Computed values

CuTa2O6 (Immm) was studied in r²SCAN+U, where its highest spin moment in any atom-centred sphere equals 0.70 Bohr magnetons.
Within r²SCAN+rVV10 shifted to the HSE06 gap, CsZnNpS3 (Cmcm, orthorhombic) is found to have a calculated absorption onset relative to the band gap of 0.05 eV, a direct optical absorption onset E_onset at 10 μm⁻¹ of 2.35 eV, a direct contribution to the absorption coefficient at 589 nm of 6.0 per μm and a η_max of an ideal 0.5 μm thick solar cell (direct transitions only) of 26.9 %.
CaCoAgP (P4/nmm, tetragonal) was studied in r²SCAN, where its magnetic moment equals 0.0 μ_B/atom.
SrPtS3 (Pnma, orthorhombic) was studied in r²SCAN, where its valence-band separation Ev1 − Ev2 equals 0.00 eV.
Within GW (G₀W₀@r²SCAN), LiNb3O8 (P21/c, monoclinic) is found to have a calculated minimum direct band gap of 4.87 eV, a spectral weight of the quasiparticle peak at the VBM of 0.74, a quasiparticle residue at the bottom of the conduction band of 0.78, a calculated Eg (with SOC) of 4.83 eV and a calculated spin-orbit-corrected direct band-gap energy of 4.86 eV. Experimentally, it has a band gap of 3.71 eV (powder, diffuse reflectance) and a band gap of 3.89 eV (powder, optical absorption edge).
YAl11 (I41/amd, tetragonal) was studied in r²SCAN, where its hyperbolic bandwidth equals 0.00 eV and its mean interband ε″ (800–2500 nm) equals 120.
Ti2Ta3Al3 (Pmmm, orthorhombic) was studied in r²SCAN, where its resistivity–mean free path product along the worst axis equals 15.9 ×10⁻¹⁶ Ω m².
Within r²SCAN, Na2BaNb2O7 (Imm2) is found to have a c-axis electron effective mass of 0.59 m_0 and a me*[100] of 1.3 m_0.
Within r²SCAN+U+rVV10, ScInVCl6 (P-31c, trigonal) is found to have an unsigned quadrupole coupling constant (QCC) of In of 44.8 MHz, a highest In NQR frequency of 7.47 MHz, an electric field gradient (EFG) Vzz at vanadium nuclei of 0.031 ×10²¹ V/m², a η of the EFG at V of 0.00, an unsigned quadrupole coupling constant (QCC) of V of 0.039 MHz and a highest V NQR frequency of 0.008 MHz.
RuPt2 (Immm, orthorhombic) was studied in r²SCAN, where its minimum Pt–Pt interatomic distance equals 2.71 Å and its minimum ruthenium–platinum bond distance d_min equals 2.74 Å.
La5Zn3 (P4/mmm, tetragonal) was studied in r²SCAN, where its magnetic polarization J equals 0.072 T and its Fermi-level spin polarization equals 22 %.
taaffeite (Mg3BeAl8O16) was studied in r²SCAN, where its E_above_hull equals 0.0 meV per atom, its atomisation energy per atom equals 6.22 eV/atom and its theoretical density equals 3.59 g/cm^3. In experiments on it, the density is 3.62 g/cm³ (taaffeite, single crystal).
MnPt5Ag2 (I4/mmm, tetragonal) was studied in r²SCAN, where its ε2^inter(3 eV) equals 12 and its ε2^inter(5 eV) equals 4.8.
Within r²SCAN, La2Ni3CuSi4 (P-4m2, tetragonal) is found to have an optical absorption per unit volume of a small spherical particle in water between 400 and 700 nm of 18 μm²/μm³ and an optical absorption per unit volume of a small spherical particle in water between 700 and 1350 nm of 7.9 μm²/μm³.
Within r²SCAN+U, AgMnO3 (P-1, triclinic) is found to have a 11 component of the elastic stiffness tensor in Voigt notation of 255 GPa, a 12 component of the elastic stiffness tensor in Voigt notation of 117 GPa, a 13 component of the elastic stiffness tensor in Voigt notation of 112 GPa, a 22 component of the elastic stiffness tensor in Voigt notation of 244 GPa, a 23 component of the elastic stiffness tensor in Voigt notation of 96.8 GPa and a 33 component of the elastic stiffness tensor in Voigt notation of 223 GPa.
Within r²SCAN, LaGeSi (Imma, orthorhombic) (remark: metallic, and in good metals electrons carry most of the heat) is found to have a B/G of 3.03, a longitudinal sound velocity of 4.33 km s⁻¹, a S-wave velocity VS of 2.07 km s⁻¹, a mean sound velocity vm of 2.33 km s⁻¹, a θD of 244 K and a κph,min of 0.58 W m-1 K-1.
La2NiGe2 (C2/m, monoclinic) was studied in r²SCAN, where its La 5d PDOS at EF (states/eV/La atom) equals 0.83, its La 4f PDOS at EF (states/eV/La atom) equals 0.088, its Ni 3d PDOS at EF (states/eV/Ni atom) equals 0.62, its Ge 4s PDOS at EF (states/eV/Ge atom) equals 0.018 and its Ge 4p PDOS at EF (states/eV/Ge atom) equals 0.36.
Within r²SCAN, Fe6Co5Ir (Immm, orthorhombic) is found to have a density of states at the Fermi energy of 0.42 per eV per atom.
Mg3CoPd2In3 (P-62m, hexagonal) was studied in r²SCAN, where its Bader partial charge averaged over Mg sites equals 1.57 e, its Bader partial charge averaged over Co sites equals -0.74 e, its Bader partial charge averaged over Pd sites equals -1.58 e and its Bader partial charge averaged over In sites equals -0.27 e.
YCuZnP2 (P3m1, trigonal) was studied in r²SCAN, where its electron effective mass m* equals 0.38 m_0.
YIn2 (P6/mmm) was studied in r²SCAN, where its real part ε1 of the complex permittivity for 633 nm light equals 2.2 and its imaginary part of the dielectric function at 633 nm equals 25.
Within r²SCAN, LaZnC (C2/m, monoclinic) is found to have a 11 component of the elastic stiffness tensor in Voigt notation of 108 GPa, a 12 component of the elastic stiffness tensor in Voigt notation of 70.2 GPa, a 13 component of the elastic stiffness tensor in Voigt notation of 53.3 GPa, a 22 component of the elastic stiffness tensor in Voigt notation of 94.4 GPa, a 23 component of the elastic stiffness tensor in Voigt notation of 44.4 GPa and a 33 component of the elastic stiffness tensor in Voigt notation of 71.7 GPa.
Within r²SCAN, HfVAl (Imma, orthorhombic) is found to have a Hf 5d PDOS at EF (states/eV/Hf atom) of 1.20, a V 3d PDOS at EF (states/eV/V atom) of 0.63 and an Al 3p PDOS at EF (states/eV/Al atom) of 0.17.
Within r²SCAN+rVV10, In2HfF6 (C2/m, monoclinic) is found to have a theoretical density of 5.33 g/cm^3.